{"formula": "rhombohedral Al4C3", "sg": "R-3m", "case": "at 10 GPa", "xc": "PBEsol", "C13 [GPa]": 76.79, "C33 [GPa]": 436.7, "C44 [GPa]": 109.9, "ν_VRH": 0.248, "vL (polycrystal) [km/s]": 10.82, "S-wave velocity of the polycrystalline material [km/s]": 6.260}
{"formula": "antifluorite Na2Te", "case": "uniaxially strained by -3% along [001], zero transverse strain", "xc": "PBEsol", "average nearest-neighbour interatomic distance [Å]": 3.110, "distance from tellurium to the closest atom in its first coordination shell [Å]": 3.110, "longest center-to-vertex distance in the Te coordination polyhedron [Å]": 3.110}
{"formula": "Janus SnSSe", "sg": "P3m1", "case": "biaxial ε∥ = +2%, (0001) plane", "xc": "PBEsol on HSE06 bands+SOC", "orientation-averaged electron mobility at 300 K [cm² V⁻¹ s⁻¹]": 97.58, "average electron mobility μe parallel to the strain plane at 300 K [cm² V⁻¹ s⁻¹]": 92.48, "electron drift mobility at 300 K, perpendicular to the strain plane [cm² V⁻¹ s⁻¹]": 107.8, "300 K hole mobility μp, avg. over crystal directions [cm² V⁻¹ s⁻¹]": 41.02, "mean mobility of holes parallel to the strained plane at 300 K [cm² V⁻¹ s⁻¹]": 18.65, "300 K hole mobility in the direction normal to the strained plane [cm² V⁻¹ s⁻¹]": 85.77}
{"formula": "trigonal CuAl2", "sg": "P-3m1", "experiment": "CuAl2 (I4/mcm): resistivity 6 μΩ cm; CuAl2 (θ, body-centred tetragonal, I4/mcm): resistivity 7 μΩ cm (293 K)", "xc": "PBEsol", "300 K lattice-scattering resistivity in the basal plane [micro-ohm cm]": 4.598, "ρph(300 K) along c [micro-ohm cm]": 9.222, "e-ph coupling constant": 0.285, "mean free path of electrons at 300 K [nm]": 19.19}
{"formula": "2H-MoSSe", "sg": "P63mc", "case": "-1% biaxial strain in the (0001) plane", "xc": "PET-MAD-S 1.6+D3(BJ) (machine-learned potential)", "average κL at 300 K [W/m-K]": 37.20, "basal-plane (⊥ c) lattice thermal conductivity at T = 300 K [W/m-K]": 55.07, "c-axis component of the lattice thermal conductivity tensor at 300 K [W/m-K]": 1.473, "isotopically pure lattice thermal conductivity κ_pure at 300 K, averaged over x, y and z [W/m-K]": 40.99}
{"formula": "InAlP2", "sg": "P-4m2", "experiment": "Al0.5In0.5P (alloy, F-43m): electron mobility 400 cm²/(V s) (1e+17 carriers per cm³, 300 K, n-type, Se-doped)", "xc": "PBEsol on HSE06 bands+SOC", "orientation-averaged electron mobility at 300 K [cm² V⁻¹ s⁻¹]": 306.7, "electron mobility in the ab plane at 300 K [cm² V⁻¹ s⁻¹]": 245.2, "electron mobility parallel to c at 300 K [cm² V⁻¹ s⁻¹]": 429.7, "average electron mobility μe parallel to the strain plane at 300 K [cm² V⁻¹ s⁻¹]": 337.4, "electron drift mobility at 300 K, perpendicular to the strain plane [cm² V⁻¹ s⁻¹]": 245.2, "300 K hole mobility μp, avg. over crystal directions [cm² V⁻¹ s⁻¹]": 183.4}
{"formula": "cubic perovskite CsCdBr3", "sg": "Pm-3m", "experiment": "CsCdBr3 (P63/mmc): optical gap 4.1 eV (experimental value quoted from earlier work)", "xc": "PBE+D3(BJ)", "calculated bandgap [eV]": 0.78}
{"formula": "Y2O3", "sg": "P-3m1", "case": "on the lattice of La2O3", "xc": "PBEsol", "remark": "doubtful", "hole effective mass mh* harmonically averaged over directions [mₑ]": 1.019}